Task: estimate the PET-MAD-S 1.6+D3(BJ) (machine-learned potential) result for MgY₂Te₄ in R3̄m (constrained to the MgBi₂Te₄ lattice) (remark: without LO-TO splitting).
Answer: highest zone-center phonon frequency 235 cm⁻¹

Q: What does r2SCAN+rVV10 give for GeBi₂Te₄ in R3̄m (+1.5% [11̄00] uniaxial strain) (remark: without LO-TO splitting)?
A: The highest zone-center phonon frequency is 151 cm⁻¹.
Experimentally, unstrained GeBi2Te4 (R-3m) has a highest zone-centre phonon of 152 cm⁻¹ (single crystal, 300 K, Raman scattering).

Q: What does PBEsol give for RuNiCuAl₃ in P4mm (remark: without LO-TO splitting)?
A: The highest zone-center phonon frequency is 365 cm⁻¹.

Task: estimate the PET-OMat-S (machine-learned potential) result for Bi4SeTe5 in C2/m (remark: without LO-TO splitting).
Answer: highest zone-center phonon frequency 142 cm⁻¹

Task: estimate the LDA result for VTe2 in P-3m1 (remark: doubtful; without LO-TO splitting).
Answer: highest zone-center phonon frequency 298 cm⁻¹

Q: What does PBEsol give for ordered Mg₀.₅Hg₀.₅Te in P3m1 (at p = 3 GPa) (remark: without LO-TO splitting)?
A: The highest zone-center phonon frequency is 272 cm⁻¹.

Q: What does HSE06 give for MnCu₅ in Cmmm (remark: without LO-TO splitting)?
A: The highest zone-center phonon frequency is 233 cm⁻¹.

Q: What does PBEsol give for RbCl2 in I4/mmm (remark: without LO-TO splitting)?
A: The highest zone-center phonon frequency is 356 cm⁻¹.

Task: estimate the PET-MAD-S 1.6 (machine-learned potential) result for InAl₆Sb₃As₄ in C2/m (remark: without LO-TO splitting).
Answer: highest zone-center phonon frequency 264 cm⁻¹

Q: What does HSE06 give for V₅Mo in P3̄m1 (+2.4% biaxial strain parallel to (0001), zero out-of-plane strain) (remark: without LO-TO splitting)?
A: The highest zone-center phonon frequency is 274 cm⁻¹.

Task: estimate the PBEsol result for KTlO₂ in P3̄m1 (remark: without LO-TO splitting).
Answer: highest zone-center phonon frequency 415 cm⁻¹

Q: What does r2SCAN give for NiAs-type CrTe in P63/mmc (remark: without LO-TO splitting)?
A: The highest zone-center phonon frequency is 204 cm⁻¹.

Q: What does HSE06 give for MoPt₄ in I4/m (remark: without LO-TO splitting)?
A: The highest zone-center phonon frequency is 177 cm⁻¹.

Q: What does PBEsol give for Be2Zn2TeSe3 in Pm (-2% biaxial strain in the (100) plane) (remark: without LO-TO splitting)?
A: The highest zone-center phonon frequency is 521 cm⁻¹.

Task: estimate the PBEsol result for AcBr2I in Cmcm (+3% uniaxial strain along [010], other dimensions held) (remark: without LO-TO splitting).
Answer: highest zone-center phonon frequency 145 cm⁻¹

Task: estimate the vdW-DF-cx result for half-Heusler MgPtSb (remark: without LO-TO splitting).
Answer: highest zone-center phonon frequency 241 cm⁻¹

Q: What does optB88-vdW give for KMg₄Sb₃ in R3̄m (remark: without LO-TO splitting)?
A: The highest zone-center phonon frequency is 299 cm⁻¹.

Task: estimate the r2SCAN result for Li₃MoO₃F₃ in R3 (at p = 4.5 GPa) (remark: without LO-TO splitting).
Answer: highest zone-center phonon frequency 953 cm⁻¹

Q: What does MACE-MPA-0 (machine-learned potential) give for La₂RuSe in R3̄m (remark: without LO-TO splitting)?
A: The highest zone-center phonon frequency is 133 cm⁻¹.

Q: What does rVV10 give for Pt2S3Te in P3m1 (+1.5% biaxial strain in the (0001) plane) (remark: without LO-TO splitting)?
A: The highest zone-center phonon frequency is 297 cm⁻¹.

Q: What does HSE06 give for HfNi2Si2 in I4/mmm (at 5 GPa) (remark: without LO-TO splitting)?
A: The highest zone-center phonon frequency is 526 cm⁻¹.

Q: What does SevenNet-l3i5 (machine-learned potential) give for TaPt₄ in I4/m (remark: without LO-TO splitting)?
A: The highest zone-center phonon frequency is 152 cm⁻¹.

Task: estimate the BEEF-vdW result for Ba₃PtO₄ in I4/mmm (remark: without LO-TO splitting).
Answer: highest zone-center phonon frequency 581 cm⁻¹

Task: estimate the r2SCAN result for ordered Ge₀.₁Sn₀.₉ in R3m (+3% biaxial strain parallel to (0001), zero out-of-plane strain) (remark: without LO-TO splitting).
Answer: highest zone-center phonon frequency 203 cm⁻¹

Q: What does r2SCAN give for ordered Mg₀.₂₅Hg₀.₇₅S₀.₅Te₀.₅ in Amm2 (constrained to the CdHg₃S₂Te₂ lattice) (remark: without LO-TO splitting)?
A: The highest zone-center phonon frequency is 294 cm⁻¹.

Task: estimate the PET-MAD-S 1.6 (machine-learned potential) result for CuGa₃Sb₂Te₂ in P4̄m2 (remark: without LO-TO splitting).
Answer: highest zone-center phonon frequency 225 cm⁻¹

Task: estimate the MACE-MPA-0+D3(BJ) (machine-learned potential) result for Mo2SSe2Te in R3m (-1.2% biaxial strain in the (0001) plane) (remark: without LO-TO splitting).
Answer: highest zone-center phonon frequency 413 cm⁻¹

Task: estimate the PBEsol result for ordered Mg₀.₅Zn₀.₅O in R3m (remark: without LO-TO splitting).
Answer: highest zone-center phonon frequency 542 cm⁻¹

Q: What does PBEsol give for MgAgAl₄ in C2/m (+2.4% equibiaxial strain in (001)) (remark: without LO-TO splitting)?
A: The highest zone-center phonon frequency is 318 cm⁻¹.

Q: What does LDA give for indium(III) oxide in P6₃/mmc (remark: without LO-TO splitting)?
A: The highest zone-center phonon frequency is 621 cm⁻¹.
In the lab, In2O3 (Ia-3) shows a highest zone-centre phonon of 636 cm⁻¹ (at 10 K, by Raman spectroscopy, on a single crystal).

Task: estimate the r2SCAN result for BiTeF in P6₃mc (-1% equibiaxial strain in (0001)) (remark: without LO-TO splitting).
Answer: highest zone-center phonon frequency 218 cm⁻¹

Task: estimate the r2SCAN result for L12 Ag₃In (strained +1.8% in shear between [110] and [001]) (remark: without LO-TO splitting).
Answer: highest zone-center phonon frequency 148 cm⁻¹